First-principles data

| compound | space group | system | expt. | method | remark | volume per atom [Å3/atom] |
|---|---|---|---|---|---|---|
| tetragonal Ba<sub>2</sub>InGaO<sub>4</sub>F<sub>2</sub> | #139 | - | - | r²SCAN | - | 14 |
| trigonal sulphur | #152 | (0001) biaxial strain, ε = +1.5% | unstrained S (Fddd): volume 26.15 Å³/atom (293 K, diffraction) | PET-OMAD-S+D3(BJ) (machine-learned potential) | doubtful: it relaxed to a cell whose proportions differ from the given one's by over 8% | 21 |
| tetragonal Ba<sub>2</sub>ZrTiO<sub>6</sub> | #99 | P4mm before relaxation | - | PET-MAD-S 1.6 (machine-learned potential) | - | 14 |
| rhombohedral In<sub>4</sub>NAsSb<sub>2</sub> | #160 | - | - | LDA | - | 27 |
| Ti2NbC2N | I4mm | - | - | GGA-PBEsol | - | 10 |
| tetragonal TaCrC<sub>2</sub> | #123 | external pressure of 5 GPa | - | PET-OMat-S (machine-learned potential) | - | 10 |
| orthorhombic SiGeO<sub>4</sub> | #65 | - | - | SevenNet-0 (machine-learned potential) | - | 9 |
| tetragonal Be<sub>2</sub>TeSe | #115 | - | - | SevenNet-0 (machine-learned potential) | - | 20 |
| cubic barium aluminum tantalate | #225 | - | - | LAK | - | 13 |
| tetragonal CrFeCuGa | #99 | external pressure of 8 GPa | - | GGA-PBE | - | 12 |
| rhombohedral Li<sub>2</sub>Sn<sub>2</sub>C<sub>3</sub> | #160 | - | - | GGA-PBEsol | - | 14 |
| tetragonal Sr<sub>2</sub>ZrTiO<sub>6</sub> | #123 | - | - | GGA-PBEsol | - | 13 |
| tetragonal PbCdTe<sub>2</sub> | #123 | external pressure of 1.5 GPa | - | GGA-PBEsol | - | 30 |
| orthorhombic Ba<sub>3</sub>Al<sub>2</sub>Si<sub>2</sub> | #71 | (001) biaxial strain, ε = +0.5% | unstrained Ba3Al2Si2 (Immm): volume 29.86 Å³/atom (diffraction) | PET-OMAD-S (machine-learned potential) | - | 30 |
| Ga3AlO6 | Cm | -0.8% biaxial strain in the (001) plane | - | GGA-PBEsol | - | 10 |
| Sr2FeVO6 | P4/mmm | - | - | SevenNet-0 (machine-learned potential) | - | 12 |
| ReO3-type tungstic oxide | - | (110) biaxial strain, ε = +2% | unstrained WO3 (P21/c): volume 13.22 Å³/atom (diffraction) | GGA-PBE | - | 14 |
| rhombohedral In<sub>4</sub>AlSb<sub>5</sub> | #160 | - | - | r²SCAN | - | 34 |
| tetragonal MgSnS<sub>2</sub> | #99 | external pressure of 1 GPa | - | LDA | - | 22 |
| tetragonal spinel lithium zinc niobate | - | (100) biaxial strain, ε = +0.5% | unstrained LiZnNbO4 (P4322): volume 11.09 Å³/atom (diffraction) | SevenNet-0 (machine-learned potential) | - | 12 |
| W2SeTe3 | P3m1 | - | - | LDA | - | 23 |
| SnSi3Ge4 | R3m | -3.6% biaxial strain in the (10-10) plane | - | SevenNet-0 (machine-learned potential) | - | 23 |
| rhombohedral Cd<sub>3</sub>FeCoO<sub>6</sub> | #167 | - | - | PBE+U | - | 13 |
| cubic Sc<sub>2</sub>Hg<sub>3</sub>Sb<sub>4</sub> | #215 | external pressure of 1 GPa | - | LDA | - | 30 |